{"compound": "BaNbS3", "space_group": "Pm-3m", "method": "GGA-PBEsol", "V/N [A^3/atom]": 22.4}
{"compound": "hexagonal CdSe", "measured": "volume = 28.05 Å³/atom (diffraction)", "method": "HSE", "V/N [A^3/atom]": 29.0}